Computed values

HSE06 predicts that MoRh2Zn [Pmmm] has a formation energy of -0.32 eV per atom.
vdW-DF-cx predicts that triclinic Al6AsN2P2Sb [P1] (remark: doubtful: it includes the strain energy of another functional's geometry) has a formation energy of -0.59 eV per atom.
mBEEF predicts that orthorhombic zinc mercury telluride Zn2HgTe3 [I212121] (remark: doubtful: it includes the strain energy of another functional's geometry) has a formation energy of -0.26 eV per atom.
r2SCAN+SOC predicts that hexagonal Cu-Sn compound Cu3Sn [P63/mmc] has a formation energy of 0.03 eV per atom. When Cu3Sn (phase not stated) is measured, the formation enthalpy is -8 kcal/mol.
MACE-MPA-0 (machine-learned potential) predicts that TaNb5AsSb5 [Imm2] has a formation energy of -0.17 eV per atom.
SevenNet-l3i5 (machine-learned potential) predicts that rhombohedral CdIn2O6Si [R-3] has a formation energy of -1.68 eV per atom.
r2SCAN gives Sc3Rh3FeCo2Cd3 [Imm2] (remark: doubtful: it relaxed to a cell whose proportions differ from the given one's by over 8%) a formation energy of -0.29 eV per atom.
PBEsol gives monoclinic Al6InP4Sb3 [Cm] a formation energy of -0.29 eV per atom.
PBEsol predicts that NaLi2Zr3Rh3Sn3 [Imm2] has a formation energy of -0.68 eV per atom.
LDA predicts that V2Ta [P-3m1] has a formation energy of 0.07 eV per atom.
r2SCAN predicts that trigonal Ca3S2Se [P-3m1] has a formation energy of -2.41 eV per atom.
r2SCAN gives cubic Zn-Zr-Ru-Rh compound ZnZrRuRh [F-43m] a formation energy of -0.59 eV per atom.
LAK gives tetragonal Zr-Au-Cu compound Zr4AuCu [I422] (remark: doubtful: it includes the strain energy of another functional's geometry) a formation energy of -0.20 eV per atom.
MACE-MPA-0 (machine-learned potential) predicts that Cr2FeIr9 [P-3m1] has a formation energy of -0.17 eV per atom.
AM05 gives orthorhombic lanthanum bismuth aluminum oxide LaBiAl2O6 [Imm2] (remark: doubtful: it includes the strain energy of another functional's geometry) a formation energy of -2.65 eV per atom.
rev-vdW-DF2 predicts that monoclinic sodium copper zirconium telluride Na2Cu2ZrTe4 [C2/m] (remark: doubtful: it includes the strain energy of another functional's geometry) has a formation energy of -0.63 eV per atom.
SCAN predicts that tetragonal Sc-Pt-Au compound ScPtAu [I4mm] (remark: doubtful: it includes the strain energy of another functional's geometry) has a formation energy of -1.10 eV per atom.
MACE-MPA-0 (machine-learned potential) gives tetragonal silver thallium sulfide AgTlS [P4/nmm] (remark: doubtful: it includes the strain energy of another functional's geometry) a formation energy of -0.20 eV per atom. Experiment gives AgTlS (Pnma) a formation enthalpy of -72.91 kJ/mol (298 K, EMF).
SOGGA predicts that cubic tin copper germanide SnCuGe [F-43m] has a formation energy of 0.03 eV per atom.
r2SCAN predicts that Mg3Co2Ga [P4/mmm] (remark: doubtful: it relaxed to a cell whose proportions differ from the given one's by over 8%) has a formation energy of 0.13 eV per atom.
revTPSS gives tetragonal GeNbP [P4/nmm] (remark: doubtful: it includes the strain energy of another functional's geometry) a formation energy of -0.61 eV per atom.
r2SCAN+D3(BJ) gives trigonal tantalum tungsten vanadium sulfide TaWV2S8 [P3m1] a formation energy of -1.11 eV per atom.
r2SCAN gives monoclinic Cd3Mg2Se3Te3Zn [Cm] a formation energy of -0.84 eV per atom.
r2SCAN+SOC gives rhombohedral cesium rubidium magnesium hydride Cs2RbMg3H9 [R-3m] a formation energy of -0.33 eV per atom.